DFT results

According to PBEsol on HSE06 bands+SOC, InAl2BN4 (space group P-42m) (+2% uniaxial strain along [001]) has an electron mobility at 300 K (mean over directions) of 821.7 cm²/(V s), an electron mobility at 300 K (along the stress) of 648.9 cm²/(V s), an electron mobility at 300 K (across the stress, on average) of 908.1 cm²/(V s), a hole mobility at 300 K (mean over directions) of 162.3 cm²/(V s), a hole mobility at 300 K (along the stress) of 298.4 cm²/(V s) and a hole mobility at 300 K (across the stress, on average) of 94.28 cm²/(V s).

According to PBEsol on HSE06 bands+SOC, Al2PSb (space group P-4m2) (+0.75% uniaxial strain along [001]) (remark: doubtful) has an electron mobility at 300 K (mean over directions) of 641.8 cm²/(V s), an electron mobility at 300 K (along the stress) of 895.0 cm²/(V s), an electron mobility at 300 K (across the stress, on average) of 515.1 cm²/(V s), a hole mobility at 300 K (mean over directions) of 660.8 cm²/(V s) and a hole mobility at 300 K (along the stress) of 439.2 cm²/(V s).

In the lab, unstrained ZnTe (F-43m) shows a hole mobility of 100 cm²/(V s) (298 K). In the lab, unstrained ZnTe (zincblende, F-43m) shows an electron mobility of 340 cm²/(V s) (300 K). At the PBEsol on HSE06 bands+SOC level, cubic zinc telluride ((111) in-plane biaxial strain of -0.5%) shows an electron mobility at 300 K (mean over directions) of 1455 cm²/(V s), an electron mobility at 300 K (in the strained plane, on average) of 1445 cm²/(V s), an electron mobility at 300 K (normal to the strained plane) of 1476 cm²/(V s), a hole mobility at 300 K (mean over directions) of 194.3 cm²/(V s), a hole mobility at 300 K (in the strained plane, on average) of 228.8 cm²/(V s) and a hole mobility at 300 K (normal to the strained plane) of 125.3 cm²/(V s).

According to PBEsol on HSE06 bands+SOC, antifluorite potassium sulfide (at 8 GPa) has an electron mobility at 300 K (mean over directions) of 98.95 cm²/(V s).

According to PBEsol on HSE06 bands+SOC, ScInN2 (space group P3m1) has an electron mobility at 300 K (mean over directions) of 610.3 cm²/(V s), an electron mobility at 300 K (in the basal plane) of 747.4 cm²/(V s), an electron mobility at 300 K (along c) of 336.3 cm²/(V s), a hole mobility at 300 K (mean over directions) of 16.45 cm²/(V s) and a hole mobility at 300 K (in the basal plane) of 24.56 cm²/(V s).

At the PBEsol on HSE06 bands+SOC level, AlBN2 (space group Cm) ((001) in-plane biaxial strain of -0.5%) shows an electron mobility at 300 K (mean over directions) of 147.2 cm²/(V s), an electron mobility at 300 K (in the strained plane, on average) of 168.8 cm²/(V s) and an electron mobility at 300 K (normal to the strained plane) of 104.0 cm²/(V s).

According to PBEsol on HSE06 bands+SOC, CaMg2N2 (space group P-3m1) has an electron mobility at 300 K (mean over directions) of 324.7 cm²/(V s), an electron mobility at 300 K (in the basal plane) of 293.7 cm²/(V s), an electron mobility at 300 K (along c) of 386.7 cm²/(V s), an electron mobility at 300 K (in the strained plane, on average) of 293.7 cm²/(V s) and an electron mobility at 300 K (normal to the strained plane) of 386.7 cm²/(V s).

At the PBEsol on HSE06 bands+SOC level, rock-salt BaSe (space group Fm-3m) (at 4 GPa) shows an electron mobility at 300 K (mean over directions) of 54.20 cm²/(V s).

As measured, ZnS (phase not stated) has an electron mobility of 140 cm²/(V s) (300 K, undoped) and a hole mobility of 10 cm²/(V s) (300 K, high purity). As measured, ZnS (wurtzite, P63mc) has an electron mobility of 165 cm²/(V s) (along c, drift mobility). As measured, ZnS (α, wurtzite, P63mc) has an electron mobility of 165 cm²/(V s) (in the basal plane). According to PBEsol on HSE06 bands+SOC, wurtzite zinc sulfide has an electron mobility at 300 K (mean over directions) of 456.0 cm²/(V s), an electron mobility at 300 K (in the basal plane) of 448.3 cm²/(V s), an electron mobility at 300 K (along c) of 471.4 cm²/(V s), an electron mobility at 300 K (in the strained plane, on average) of 448.3 cm²/(V s), an electron mobility at 300 K (normal to the strained plane) of 471.4 cm²/(V s) and a hole mobility at 300 K (mean over directions) of 40.97 cm²/(V s).

Measurements on unstrained CdTe (F-43m) find an electron mobility of 1050 cm²/(V s) (295 K). Measurements on unstrained CdTe (zinc blende, F-43m) find a hole mobility of 100 cm²/(V s) (approximate). At the PBEsol on HSE06 bands+SOC level, zinc-blende cadmium telluride ((001) in-plane biaxial strain of +1%) shows an electron mobility at 300 K (mean over directions) of 1292 cm²/(V s), an electron mobility at 300 K (in the strained plane, on average) of 1289 cm²/(V s), an electron mobility at 300 K (normal to the strained plane) of 1297 cm²/(V s), a hole mobility at 300 K (mean over directions) of 109.2 cm²/(V s), a hole mobility at 300 K (in the strained plane, on average) of 99.35 cm²/(V s) and a hole mobility at 300 K (normal to the strained plane) of 129.0 cm²/(V s).

Experimentally, AlAs (F-43m) has an electron mobility of 280 cm²/(V s) (300 K, Hall mobility, highest experimental value) and a hole mobility of 200 cm²/(V s) (291 K). At the PBEsol on HSE06 bands+SOC level, zinc-blende aluminum arsenide shows an electron mobility at 300 K (mean over directions) of 460.9 cm²/(V s), an electron mobility at 300 K (along the stress) of 460.9 cm²/(V s), an electron mobility at 300 K (across the stress, on average) of 460.9 cm²/(V s), a hole mobility at 300 K (mean over directions) of 187.0 cm²/(V s), a hole mobility at 300 K (along the stress) of 187.0 cm²/(V s) and a hole mobility at 300 K (across the stress, on average) of 187.0 cm²/(V s).

According to PBEsol on HSE06 bands+SOC, rhombohedral aluminum carbide ((0001) in-plane biaxial strain of -0.5%) has an electron mobility at 300 K (mean over directions) of 282.4 cm²/(V s), an electron mobility at 300 K (in the strained plane, on average) of 342.3 cm²/(V s), an electron mobility at 300 K (normal to the strained plane) of 162.6 cm²/(V s), a hole mobility at 300 K (mean over directions) of 23.05 cm²/(V s), a hole mobility at 300 K (in the strained plane, on average) of 29.16 cm²/(V s) and a hole mobility at 300 K (normal to the strained plane) of 10.83 cm²/(V s).

Experimentally, CdS (P63mc) has an electron mobility of 340 cm²/(V s) (wurtzite), an electron mobility of 265 cm²/(V s) (in the basal plane, 295 K, drift mobility, time of flight), an electron mobility of 340 cm²/(V s) (300 K, pure), a hole mobility of 50 cm²/(V s) (wurtzite, 300 K), a hole mobility of 15 cm²/(V s) (in the basal plane, 295 K, drift mobility, time of flight) and a hole mobility of 50 cm²/(V s) (hexagonal, 300 K, highest reported). According to PBEsol on HSE06 bands+SOC, wurtzite cadmium sulfide has an electron mobility at 300 K (mean over directions) of 385.7 cm²/(V s), an electron mobility at 300 K (in the basal plane) of 394.4 cm²/(V s), an electron mobility at 300 K (along c) of 368.1 cm²/(V s), a hole mobility at 300 K (mean over directions) of 25.03 cm²/(V s), a hole mobility at 300 K (in the basal plane) of 27.67 cm²/(V s) and a hole mobility at 300 K (along c) of 19.75 cm²/(V s).

At the PBEsol on HSE06 bands+SOC level, Al2GaBN4 (space group I-42m) ((100) in-plane biaxial strain of +1.6%) shows an electron mobility at 300 K (mean over directions) of 624.0 cm²/(V s), an electron mobility at 300 K (in the strained plane, on average) of 562.8 cm²/(V s), an electron mobility at 300 K (normal to the strained plane) of 746.5 cm²/(V s), a hole mobility at 300 K (mean over directions) of 100.3 cm²/(V s), a hole mobility at 300 K (in the strained plane, on average) of 80.10 cm²/(V s) and a hole mobility at 300 K (normal to the strained plane) of 140.8 cm²/(V s).

According to PBEsol on HSE06 bands+SOC, GaScN2 (space group P3m1) ((0001) in-plane biaxial strain of +1.5%) has an electron mobility at 300 K (mean over directions) of 590.7 cm²/(V s), an electron mobility at 300 K (in the strained plane, on average) of 740.2 cm²/(V s) and an electron mobility at 300 K (normal to the strained plane) of 291.7 cm²/(V s).

At the PBEsol on HSE06 bands+SOC level, AlGaO3 (space group R3m) ((0001) in-plane biaxial strain of -0.5%) shows an electron mobility at 300 K (mean over directions) of 96.12 cm²/(V s), an electron mobility at 300 K (in the strained plane, on average) of 108.5 cm²/(V s) and an electron mobility at 300 K (normal to the strained plane) of 71.43 cm²/(V s).

At the PBEsol on HSE06 bands+SOC level, Al2InN3 (space group P-3m1) shows an electron mobility at 300 K (mean over directions) of 475.7 cm²/(V s), an electron mobility at 300 K (in the basal plane) of 454.6 cm²/(V s), an electron mobility at 300 K (along c) of 518.0 cm²/(V s), a hole mobility at 300 K (mean over directions) of 45.38 cm²/(V s), a hole mobility at 300 K (in the basal plane) of 29.53 cm²/(V s) and a hole mobility at 300 K (along c) of 77.06 cm²/(V s).

Measurements on unstrained ZnO (P63mc) find an electron mobility of 205 cm²/(V s) (298 K, Hall mobility). According to PBEsol on HSE06 bands+SOC, zinc-blende ZnO ((001) in-plane biaxial strain of +0.75%) has an electron mobility at 300 K (mean over directions) of 313.1 cm²/(V s), an electron mobility at 300 K (in the strained plane, on average) of 313.2 cm²/(V s) and an electron mobility at 300 K (normal to the strained plane) of 312.8 cm²/(V s).

According to PBEsol on HSE06 bands+SOC, α-alane (aluminum hydride) ((10-10) in-plane biaxial strain of +1%) has an electron mobility at 300 K (mean over directions) of 643.8 cm²/(V s), an electron mobility at 300 K (in the strained plane, on average) of 745.5 cm²/(V s) and an electron mobility at 300 K (normal to the strained plane) of 440.3 cm²/(V s).

According to PBEsol on HSE06 bands+SOC, zinc-blende beryllium selenide ((001) in-plane biaxial strain of -0.75%) has an electron mobility at 300 K (mean over directions) of 619.1 cm²/(V s), an electron mobility at 300 K (in the strained plane, on average) of 532.4 cm²/(V s), an electron mobility at 300 K (normal to the strained plane) of 792.5 cm²/(V s), a hole mobility at 300 K (mean over directions) of 317.0 cm²/(V s), a hole mobility at 300 K (in the strained plane, on average) of 328.0 cm²/(V s) and a hole mobility at 300 K (normal to the strained plane) of 295.1 cm²/(V s).

According to PBEsol on HSE06 bands+SOC, O3-NaRhO2 (space group R-3m) (+1% biaxial strain in the (11-20) plane) has an electron mobility at 300 K (mean over directions) of 44.11 cm²/(V s), an electron mobility at 300 K (in the strained plane, on average) of 46.93 cm²/(V s) and an electron mobility at 300 K (normal to the strained plane) of 38.49 cm²/(V s).

According to PBEsol on HSE06 bands+SOC, cubic boron arsenide (space group F-43m) (+1.5% uniaxial strain parallel to [111]) has an electron mobility at 300 K (mean over directions) of 1216 cm²/(V s), an electron mobility at 300 K (along the stress) of 1342 cm²/(V s), an electron mobility at 300 K (across the stress, on average) of 1152 cm²/(V s), a hole mobility at 300 K (mean over directions) of 3301 cm²/(V s), a hole mobility at 300 K (along the stress) of 1411 cm²/(V s) and a hole mobility at 300 K (across the stress, on average) of 4245 cm²/(V s).

At the PBEsol on HSE06 bands+SOC level, AlBAs2 (space group R3m) (+1.6% biaxial strain in the (0001) plane) shows an electron mobility at 300 K (mean over directions) of 1378 cm²/(V s), an electron mobility at 300 K (in the strained plane, on average) of 1693 cm²/(V s), an electron mobility at 300 K (normal to the strained plane) of 747.0 cm²/(V s), a hole mobility at 300 K (mean over directions) of 541.9 cm²/(V s), a hole mobility at 300 K (in the strained plane, on average) of 715.1 cm²/(V s) and a hole mobility at 300 K (normal to the strained plane) of 195.5 cm²/(V s).

According to PBEsol on HSE06 bands+SOC, rock-salt calcium telluride (space group Fm-3m) has an electron mobility at 300 K (mean over directions) of 93.77 cm²/(V s) and a hole mobility at 300 K (mean over directions) of 77.67 cm²/(V s).

When ZnSe (F-43m) is measured, the electron mobility is 530 cm²/(V s) (300 K, undoped) and the hole mobility is 28 cm²/(V s) (300 K, undoped). At the PBEsol on HSE06 bands+SOC level, zinc-blende ZnSe (space group F-43m) shows an electron mobility at 300 K (mean over directions) of 799.6 cm²/(V s) and a hole mobility at 300 K (mean over directions) of 77.18 cm²/(V s).

In the lab, GaN (P63mc) shows an electron mobility of 900 cm²/(V s) (bulk), an electron mobility of 900 cm²/(V s) (2H, 300 K, donor density 1e16 cm-3), an electron mobility of 900 cm²/(V s) (2H) and a hole mobility of 30 cm²/(V s) (wurtzite, highest value). According to PBEsol on HSE06 bands+SOC, wurtzite gallium nitride has an electron mobility at 300 K (mean over directions) of 1597 cm²/(V s), an electron mobility at 300 K (in the basal plane) of 1656 cm²/(V s), an electron mobility at 300 K (along c) of 1481 cm²/(V s), an electron mobility at 300 K (in the strained plane, on average) of 1656 cm²/(V s), an electron mobility at 300 K (normal to the strained plane) of 1481 cm²/(V s) and a hole mobility at 300 K (mean over directions) of 59.89 cm²/(V s).

Experiment gives AlN (P63mc) an electron mobility of 426 cm²/(V s), an electron mobility of 425 cm²/(V s), a hole mobility of 14 cm²/(V s) (wurtzite, 300 K, intrinsic) and a hole mobility of 14 cm²/(V s) (298 K). According to PBEsol on HSE06 bands+SOC, wurtzite aluminum nitride has an electron mobility at 300 K (mean over directions) of 794.8 cm²/(V s), an electron mobility at 300 K (in the basal plane) of 917.5 cm²/(V s), an electron mobility at 300 K (along c) of 549.3 cm²/(V s), a hole mobility at 300 K (mean over directions) of 68.89 cm²/(V s), a hole mobility at 300 K (in the basal plane) of 26.64 cm²/(V s) and a hole mobility at 300 K (along c) of 153.4 cm²/(V s).

As measured, unstrained SiC (4-layer polytype, P63mc) has an electron mobility of 900 cm²/(V s) (300 K, handbook's upper value for pure samples). As measured, unstrained SiC (6H, P63mc) has a hole mobility of 40 cm²/(V s) (300 K, drift mobility). According to PBEsol on HSE06 bands+SOC, silicon carbide (space group P3m1) ((0001) in-plane biaxial strain of +1.5%) has an electron mobility at 300 K (mean over directions) of 693.9 cm²/(V s), an electron mobility at 300 K (in the strained plane, on average) of 584.2 cm²/(V s), an electron mobility at 300 K (normal to the strained plane) of 913.1 cm²/(V s), a hole mobility at 300 K (mean over directions) of 114.5 cm²/(V s), a hole mobility at 300 K (in the strained plane, on average) of 169.9 cm²/(V s) and a hole mobility at 300 K (normal to the strained plane) of 3.777 cm²/(V s).

Measurements on unstrained AlSb (F-43m) find an electron mobility of 200 cm²/(V s) (298 K). Measurements on unstrained AlSb (zincblende, F-43m) find a hole mobility of 0.04 m²/(V s) (298 K). According to PBEsol on HSE06 bands+SOC, zinc-blende aluminum antimonide (+1.5% uniaxial strain parallel to [110]) has an electron mobility at 300 K (mean over directions) of 325.9 cm²/(V s), an electron mobility at 300 K (along the stress) of 628.8 cm²/(V s), an electron mobility at 300 K (across the stress, on average) of 174.4 cm²/(V s), a hole mobility at 300 K (mean over directions) of 771.3 cm²/(V s), a hole mobility at 300 K (along the stress) of 388.7 cm²/(V s) and a hole mobility at 300 K (across the stress, on average) of 962.6 cm²/(V s).

Experimentally, InN (P63mc) has an electron mobility of 3200 cm²/(V s) (wurtzite, 298 K, low doping), an electron mobility of 3100 cm²/(V s) (300 K) and a hole mobility of 30 cm²/(V s) (wurtzite, 300 K). At the PBEsol on HSE06 bands+SOC level, wurtzite indium nitride shows an electron mobility at 300 K (mean over directions) of 4962 cm²/(V s), an electron mobility at 300 K (in the basal plane) of 5190 cm²/(V s), an electron mobility at 300 K (along c) of 4507 cm²/(V s), an electron mobility at 300 K (in the strained plane, on average) of 5190 cm²/(V s), an electron mobility at 300 K (normal to the strained plane) of 4507 cm²/(V s) and a hole mobility at 300 K (mean over directions) of 51.09 cm²/(V s).

As measured, unstrained Mg2Si (Fm-3m) has an electron mobility of 400 cm²/(V s) (298 K). According to PBEsol on HSE06 bands+SOC, antifluorite magnesium silicide (-1.5% uniaxial strain parallel to [001]) has an electron mobility at 300 K (mean over directions) of 571.9 cm²/(V s), an electron mobility at 300 K (along the stress) of 367.2 cm²/(V s) and an electron mobility at 300 K (across the stress, on average) of 674.3 cm²/(V s).